Crystal & Space group & Theory & Remark & Bulk over shear modulus & Longitudinal sound speed [km/s] & Transverse sound speed [km/s] & Mean sound speed [km/s] & Debye temperature [K] & Minimum lattice thermal conductivity [W/(m K)] & measured \\
\hline
Ca3MgNi8 & R3m & r2SCAN meta-GGA & metallic, and in good metals electrons carry most of the heat & 2.15 & 5.46 & 2.93 & 3.27 & 399 & 1.1 & - \\
Y2V2Co15 & R-3m & r2SCAN meta-GGA & metallic, and in good metals electrons carry most of the heat & 2.31 & 5.69 & 2.98 & 3.33 & 425 & 1.2 & - \\
SrMg3Si2 & C2/m & r2SCAN meta-GGA & metallic, and in good metals electrons carry most of the heat & 1.46 & 6.09 & 3.65 & 4.04 & 424 & 0.93 & - \\
Ca7Mg & I4/mmm & r2SCAN meta-GGA & metallic, and in good metals electrons carry most of the heat & 1.94 & 4.50 & 2.49 & 2.77 & 242 & 0.45 & - \\
Sc2Ti2SbAs & I4mm & r2SCAN meta-GGA & metallic, and in good metals electrons carry most of the heat & 1.63 & 5.82 & 3.38 & 3.75 & 415 & 0.97 & - \\
Cu3SbSe4 & P-43m & r2SCAN meta-GGA & metallic, and in good metals electrons carry most of the heat & 3.07 & 4.04 & 1.93 & 2.17 & 228 & 0.55 & Cu3SbSe4 (I-42m): longitudinal speed of sound = 3 km/s (298 K, ultrasound), transverse speed of sound = 2.01 km/s (at room temperature, on a polycrystal of 96.6% density), mean speed of sound = 2.256 km/s (polycrystal, 96.6% dense, 295 K, from measured longitudinal and transverse sound velocities), Debye temperature = 238 K (polycrystal, 96.6% dense, from elastic constants, from sound velocities measured at room temperature) \\
AgAuSe2 & C2/m & r2SCAN meta-GGA & - & 3.00 & 2.44 & 1.17 & 1.32 & 138 & 0.33 & - \\
La4NiAu & P21/m & r2SCAN meta-GGA & metallic, and in good metals electrons carry most of the heat & 2.32 & 2.77 & 1.45 & 1.62 & 155 & 0.33 & - \\
MnScF7 & P2_1 & r²SCAN+U & - & 1.25 & 5.40 & 3.36 & 3.70 & 482 & 1.3 & - \\
K2ScSi4O10F & I4/m & r2SCAN meta-GGA & - & 1.83 & 7.02 & 3.95 & 4.39 & 539 & 1.4 & - \\
La3Zn2Ge4 & C2/m & r2SCAN meta-GGA & metallic, and in good metals electrons carry most of the heat & 1.41 & 4.72 & 2.85 & 3.15 & 330 & 0.72 & - \\
Sc6MoAs2 & P-62m & r2SCAN meta-GGA & metallic, and in good metals electrons carry most of the heat & 1.79 & 5.67 & 3.21 & 3.57 & 387 & 0.89 & - \\
MnPd4Au7 & P-1 & r2SCAN meta-GGA & metallic, and in good metals electrons carry most of the heat & 4.21 & 3.66 & 1.55 & 1.76 & 206 & 0.58 & - \\
Y2Mg3Cu2 & C2/m & r2SCAN meta-GGA & metallic, and in good metals electrons carry most of the heat & 2.70 & 4.49 & 2.24 & 2.51 & 267 & 0.64 & - \\
MgTi2O4 & P1 & r²SCAN+U & - & 2.92 & 7.88 & 3.82 & 4.29 & 572 & 1.7 & - \\
CaCuGe & Pnma & r2SCAN meta-GGA & metallic, and in good metals electrons carry most of the heat & 1.50 & 5.03 & 2.99 & 3.31 & 369 & 0.86 & - \\
Sc2CoB6 & Pbam & r2SCAN meta-GGA & metallic, and in good metals electrons carry most of the heat & 1.09 & 10.3 & 6.60 & 7.24 & 1034 & 3.0 & - \\
MgAg2Ga & Fm-3m & r2SCAN meta-GGA & metallic, and in good metals electrons carry most of the heat & 3.39 & 3.94 & 1.81 & 2.04 & 236 & 0.64 & - \\
La6Ru2RhPt & R3 & r2SCAN meta-GGA & metallic, and in good metals electrons carry most of the heat & 3.14 & 3.12 & 1.48 & 1.66 & 160 & 0.35 & - \\
Zr4NiBi2 & I4/mcm & r2SCAN meta-GGA & metallic, and in good metals electrons carry most of the heat & 2.05 & 4.04 & 2.20 & 2.45 & 256 & 0.58 & - \\
InTeS2 & R-3m & r²SCAN+rVV10 & metallic, and in good metals electrons carry most of the heat & 6.45 & 3.94 & 1.41 & 1.60 & 163 & 0.44 & - \\
MgGa6Al & P4/mmm & r2SCAN meta-GGA & metallic, and in good metals electrons carry most of the heat & 6.69 & 3.62 & 1.28 & 1.45 & 167 & 0.51 & - \\
Mg2HfRh3 & P-3m1 & r2SCAN meta-GGA & metallic, and in good metals electrons carry most of the heat & 2.06 & 5.13 & 2.79 & 3.11 & 371 & 0.96 & - \\
Ca4(CN2)N2 & Pnma & r2SCAN meta-GGA & - & 2.23 & 6.51 & 3.45 & 3.86 & 460 & 1.2 & - \\
Ca2Sn2Bi & P4/mbm & r²SCAN+rVV10 & metallic, and in good metals electrons carry most of the heat & 2.70 & 3.40 & 1.69 & 1.90 & 182 & 0.39 & - \\
SrIr2SiAs & I4mm & r2SCAN meta-GGA & metallic, and in good metals electrons carry most of the heat & 1.32 & 4.27 & 2.62 & 2.89 & 326 & 0.76 & - \\
Y2ScPtAu2In3 & Amm2 & r2SCAN meta-GGA & metallic, and in good metals electrons carry most of the heat & 2.39 & 4.01 & 2.08 & 2.33 & 249 & 0.59 & - \\
YNi4In8 & I4/mmm & r2SCAN meta-GGA & metallic, and in good metals electrons carry most of the heat & 2.25 & 4.28 & 2.26 & 2.53 & 284 & 0.70 & - \\
YZr5 & P-62m & r2SCAN meta-GGA & metallic, and in good metals electrons carry most of the heat & 1.96 & 4.77 & 2.63 & 2.93 & 299 & 0.66 & - \\
BaFe2Se4 & I4/m & r2SCAN meta-GGA & - & 2.03 & 2.96 & 1.62 & 1.80 & 181 & 0.39 & - \\
bismuth germanate (Bi4Ge3O12) & I-43d & r2SCAN meta-GGA & - & 1.27 & 4.08 & 2.53 & 2.79 & 334 & 0.82 & - \\
LaHf4Se8 & R-3m & r²SCAN+rVV10 & metallic, and in good metals electrons carry most of the heat & 1.58 & 3.69 & 2.16 & 2.39 & 240 & 0.51 & - \\